First-principles data

Nickel incorporated on the iridium sublattice (Ni_Ir) in C15 Ir2Y (1 of 16 replaced) was studied in DFT-PBEsol, where its lattice constant a equals 7.470 Å, its mean distance from the doped site to its 6 nearest neighbours equals 2.595 Å and its change in volume per atom equals -1.002 %.
AlAs3BiIn3 in Amm2, no. 38 was studied in DFT-r2SCAN, where its lattice constant a equals 4.344 Å, its lattice constant b equals 8.732 Å and its lattice constant c equals 12.35 Å.
Within PBE+D3(BJ), CNH6F in R3m, no. 160 is found to have a lattice constant a of 4.388 Å, a lattice constant c of 13.41 Å, a density of 1.137 g/cm³, a mean distance to the nearest neighbour of 1.135 Å and a mean spacing of the layers of 4.472 Å.
Carbon incorporated on the nitrogen sublattice (C_N) (site 3 of 4) in α-Ge3N4 (1 of 16 replaced) was studied in DFT-PBE, where its lattice constant a equals 8.413 Å, its lattice constant c equals 5.959 Å, its mean distance from the doped site to its 3 nearest neighbours equals 1.919 Å and its change in volume per atom equals 0.868 %.
GaIn2Te3 in P-3m1, no. 164 was studied in DFT-r2SCAN, where its lattice constant a equals 4.322 Å and its lattice constant c equals 10.63 Å.
Within DFT-PBE, a slab model of the (001) surface of Br2Ca (thickness ≈ 11 Å) is found to have a lattice constant a of 9.712 Å, a lattice constant b of 9.712 Å, a mean distance to the nearest neighbour of 2.838 Å and a height between the outermost atoms of 8.928 Å.
Within DFT-PBEsol, sulfur incorporated on the nitrogen sublattice (S_N) (next to 6 Sc) in ordered Sc0.75Al0.25N in R-3m, no. 166 (with 6.25% sulfur) is found to have a lattice constant a of 3.124 Å, a lattice constant c of 30.56 Å, a mean distance from the doped site to its 6 nearest neighbours of 2.369 Å and a change in volume per atom of 3.098 %.
Measurements on CuLaO2 (R-3m) find a = 3.833, c = 17.092 Å (delafossite). Within DFT-PBE, 3R-CuLaO2 is found to have a lattice constant a of 3.866 Å and a lattice constant c of 17.03 Å.
ordered Mg0.25Zn0.75O in Amm2, no. 38 was studied in DFT-PBE, where its lattice constant a equals 3.294 Å, its lattice constant b equals 7.928 Å and its lattice constant c equals 7.902 Å.
In the lab, ClCsO3 (R3m) shows a density of 3.57 g/cm³. Within DFT-PBE, ClCsO3 in Pmn2_1, no. 31 is found to have a lattice constant a of 6.554 Å, a lattice constant b of 4.709 Å, a lattice constant c of 6.899 Å, a density of 3.374 g/cm³, a mean distance to the nearest neighbour of 1.869 Å and a shortest distance between two atoms of 1.510 Å.
Copper incorporated on the iron sublattice (Cu_Fe) in Au7Fe in I4/mmm, no. 139 (1 of 4 replaced) was studied in DFT-PBEsol, where its lattice constant a equals 5.676 Å, its lattice constant c equals 8.206 Å, its mean distance from the doped site to its 12 nearest neighbours equals 2.860 Å and its change in volume per atom equals -0.185 %.
Measurements on NOTa (P21/c) find a = 4.967, b = 5.035, c = 5.183 Å (baddeleyite (monoclinic), 300 K, powder XRD, on the paper's own axes). β-NOTa in P2_1/c, no. 14 was studied in DFT-PBE, where its lattice constant a equals 4.998 Å, its lattice constant b equals 5.057 Å, its lattice constant c equals 5.217 Å, its density equals 10.78 g/cm³, its mean distance to the nearest neighbour equals 2.031 Å and its β of the conventional cell equals 99.67 °.
Phosphorus incorporated on the silicon sublattice (P_Si) (site 3 of 3) in orthorhombic BaSi2 (1 of 16 replaced) was studied in DFT-PBE, where its lattice constant a equals 9.078 Å, its lattice constant b equals 6.720 Å, its lattice constant c equals 11.57 Å, its mean distance from the doped site to its 3 nearest neighbours equals 2.339 Å and its change in volume per atom equals -0.676 %.
Within PBE+D3(BJ), chlorine incorporated on the selenium sublattice (Cl_Se) (site 1 of 2) in 3R-GaSe ((0001)-oriented, in-plane biaxial strain of -1%, 1 of 14 sites doped) is found to have a lattice constant a of 3.742 Å, a lattice constant c of 23.93 Å, a mean distance from the doped site to its 3 nearest neighbours of 2.546 Å and a change in volume per atom of -0.260 %.
Within DFT-PBEsol, Hf3O8W in P-4m2, no. 115 is found to have a lattice constant a of 3.555 Å, a lattice constant c of 10.05 Å, a density of 11.08 g/cm³, a mean distance to the nearest neighbour of 2.073 Å and a mean distance from Hf to its 8 nearest neighbours of 2.196 Å.
Within DFT-PBEsol, Co3Fe2Ni3 in P-4m2, no. 115 is found to have a lattice constant a of 3.506 Å and a lattice constant c of 6.875 Å.
Within DFT-PBEsol, HfWO4 in P4/mmm is found to have a lattice constant a of 3.538 Å and a lattice constant c of 4.865 Å.
Cs3F2H in Immm, no. 71 was studied in DFT-r2SCAN, where its lattice constant a equals 4.310 Å, its lattice constant b equals 6.108 Å, its lattice constant c equals 12.99 Å, its density equals 4.250 g/cm³, its mean distance to the nearest neighbour equals 3.013 Å and its shortest distance between two atoms equals 2.994 Å.
Within DFT-PBEsol, cadmium incorporated on the aluminum sublattice (Cd_Al) (site 1 of 2) in ordered Sc0.25In0.25Al0.5N in I-4, no. 82 (25% Cd doping, -1% biaxial strain in the (001) plane) is found to have a lattice constant a of 4.640 Å, a lattice constant c of 9.665 Å, a mean distance from the doped site to its 4 nearest neighbours of 2.198 Å and a change in volume per atom of 5.065 %.
Tantalum incorporated on the zirconium sublattice (Ta_Zr) in cubic CoF6Zr (1 of 4 replaced) was studied in DFT-r2SCAN, where its lattice constant a equals 8.069 Å, its mean distance from the doped site to its 6 nearest neighbours equals 1.906 Å and its change in volume per atom equals 0.727 %.
Within DFT-r2SCAN, CuSTeZn in R3m, no. 160 is found to have a lattice constant a of 3.860 Å, a lattice constant c of 20.54 Å, a density of 5.425 g/cm³, a mean distance to the nearest neighbour of 2.342 Å and a shortest distance between two atoms of 2.249 Å.
In experiments on AlO3Sc (perovskite, Pnma), the density is 4.28 g/cm³. AlO3Sc in R3m, no. 160 was studied in DFT-PBEsol, where its lattice constant a equals 3.206 Å, its lattice constant c equals 17.46 Å, its density equals 3.843 g/cm³, its mean distance to the nearest neighbour equals 1.911 Å and its shortest distance between two atoms equals 1.853 Å.
Within DFT-PBE, BiLi2Mg in P4/mmm, no. 123 is found to have a lattice constant a of 3.096 Å, a lattice constant c of 4.439 Å, a density of 4.822 g/cm³, a mean distance to the nearest neighbour of 3.096 Å, a mean distance from Bi to its 12 nearest neighbours of 3.111 Å and a mean distance from Mg to its 12 nearest neighbours of 3.111 Å.
Nb3CN2 in Immm was studied in DFT-PBEsol, where its lattice constant a equals 3.106 Å, its lattice constant b equals 4.389 Å, its lattice constant c equals 9.416 Å, its density equals 8.248 g/cm³, its mean distance to the nearest neighbour equals 2.174 Å and its shortest distance between two atoms equals 2.151 Å.